compound  space group  system  functional  remark  result  expt.
tetragonal MoNi₂Si₂  P4/mbm  -  LDA  doubtful: it includes the strain energy of another functional's geometry  formation enthalpy -0.46 eV per atom  -
hexagonal Ni₆AuIn₄Bi  P6̄m2  Pb incorporated on the In sublattice (Pb_In) (site 2 of 3), 1 in 12  r²SCAN  -  electronic DOS in a window of about ±0.4 eV centered on the Fermi energy 0.521 states/eV per atom  -
orthorhombic Co₂Rh₃NiAl₆  Immm  -  PET-OMat-S (machine-learned potential)  -  B_0 177 GPa  -
fergusonite-type CaMoO₄  -  Ge incorporated on the Mo sublattice (Ge_Mo), 1 in 4  HSE06  -  ΔE_sub 6.30 eV  -
scheelite EuVO₄  -  (001) surface, 11.3 Å film  r²SCAN  -  net spin moment 1.00 Bohr magnetons per atom  -
rhombohedral SrZrPI  R3m  (112̄0) surface, 8.1 Å film  HSE06  -  calculated E_g 0.27 eV  -
tetragonal RuRh₂Pt  I4̄m2  (100) surface, 5.7 Å film  HSE03  -  workfunction 5.06 eV  -
D019 Ni₃In  -  Pt incorporated on the Ni sublattice (Pt_Ni), 1 in 18  r2SCAN+rVV10  doubtful: it includes the strain energy of another functional's geometry  ΔE_sub -0.54 eV  -
In5P2As3  C2  Te substituting for P, 1 in 6  r²SCAN  -  calculated widest DOS gap near the Fermi level E_F 0.315 eV; calculated gap between the highest occupied and lowest unoccupied levels 0.000 eV  In5P2As3 (alloy, F-43m): band gap = 0.79 eV (film, 77 K, photoluminescence)
tetragonal CaPt₄Ge₂  P4₂/mnm  (001) surface, 3.9 Å film  r²SCAN  -  electronic DOS in a window of about ±0.2 eV centered on the Fermi energy 0.542 states/eV per atom  -
monoclinic TiAg₂Cu₃Al₄  Cm  (010) surface, 4.1 Å film  r2SCAN+D3(BJ)-ATM  -  electronic DOS in a window of about ±0.2 eV centered on the Fermi energy 0.543 states/eV per atom  -
tetragonal Ti₄CuGa₅  P4/m  (110) surface, 17.5 Å film  HSE06  -  electronic DOS in a window of about ±0.2 eV centered on the Fermi energy 0.426 states/eV per atom  -
Rh2Co  -  (0001) film, about 13 Å thick ({111} on the underlying cubic axes)  MS-PBEl  -  workfunction 5.13 eV  -
tetragonal W₃Mo₂Si₁₀  I4/mmm  Sb incorporated on the Si sublattice (Sb_Si) (site 2 of 5), 2.5% Sb  r²SCAN  -  cell parameter a 3.222 Å; c-axis lattice parameter 39.17 Å; ⟨d_NN⟩ (dopant site, 10-fold coordination) 2.705 Å; change in average atomic volume 1.193 %  -
orthorhombic BaCu₂P₄  Fddd  -  r²SCAN  -  cell volume per atom 21.0 Å³ per atom  -
beta-MoGe₂  I4/mmm  In incorporated on the Ge sublattice (In_Ge), 1 in 18  MACE-MPA-0 (machine-learned potential)  -  ΔE_sub 1.15 eV  -
orthorhombic In₅GaP₂Sb₄  Pmm2  -  rMS-RPBEl  -  calculated gap between the highest occupied and lowest unoccupied levels 0.000 eV  -
monoclinic HgZnSTe  Cm  -  HSE06  -  cell volume per atom 27.2 Å³ per atom  -
PbI2  P3m1  sheet, 4 layers  r²SCAN  -  calculated E_g 2.71 eV  PbI2 (R-3m): band gap = 2.98 eV (film, 1 layer, scanning tunnelling spectroscopy)
Cs2SrCdAs2  P-4m2  -  r2SCAN+D3(BJ)  -  calculated widest DOS gap near the Fermi level E_F 0.971 eV; calculated gap between the highest occupied and lowest unoccupied levels 0.971 eV  -
monoclinic CuWO₄  P2₁/c  (001) surface, 7.9 Å film  N12  not the ground state  ionization potential 6.68 eV  -
CuMoO₄-III  -  Al incorporated on the Cu sublattice (Al_Cu), 1 in 4  BEEF-vdW  not the ground state  total magnetic moment per cell 1.998 Bohr magnetons; maximum site-projected spin moment 0.476 Bohr magnetons  -
PbCdSn2Te4  C2/m  (010) surface, 4.4 Å film  HSE06  -  E_vac − E_CBM 3.62 eV  -
tetragonal MgAu₅As  P4/mmm  Ag incorporated on the Au sublattice (Ag_Au) (10-fold site), 1 in 20  PBEsol  -  ΔE_sub 0.08 eV  -
monoclinic LaBiO₃  P2₁/c  -  PBEsol  without LO-TO splitting  ω_max(Γ) 528 1/cm  -
monoclinic HfSn₂S₆  C2/m  two-dimensional structure, 1 layer  r²SCAN  -  E_vac − E_CBM 5.54 eV  -
FeCo2Ni2  R3m  (11-20) surface, 3.7 Å film  r²SCAN  -  average nearest-neighbour interatomic distance 2.330 Å; film thickness (nucleus to nucleus) 2.397 Å; minimum interatomic distance 2.221 Å  -
tetragonal Sr₂Pd₄Zn₃Al  P4̄m2  neutral Zn monovacancy (V_Zn) (5-fold site), 30-atom cell, from the pure elements  PBEsol  -  formation energy E_f 1.35 eV  -
orthorhombic Si₅Ge₂Sn₃  Imm2  neutral Ge monovacancy (V_Ge) (next to 4 Sn), 30-atom cell  r²SCAN  -  avg. 1NN radial relaxation around the defect (+ outward, − inward) -0.331 Å; maximum change in position of a host atom 0.412 Å  -
tetragonal Ni₅SnSe₂  I4/mmm  two-dimensional structure, 1 layer  SevenNet-0 (machine-learned potential)  doubtful: it includes the strain energy of another functional's geometry  formation enthalpy -0.30 eV per atom  -
rhombohedral HfCoNiSi₃  R3m  Pt incorporated on the Ni sublattice (Pt_Ni), 1 in 4  AM05  doubtful: it includes the strain energy of another functional's geometry  ΔE_sub -0.60 eV  -
orthorhombic ScGaAl  Pnma  (001) surface, 7.9 Å film  r²SCAN  -  surface energy σ 1.39 J/m^2  -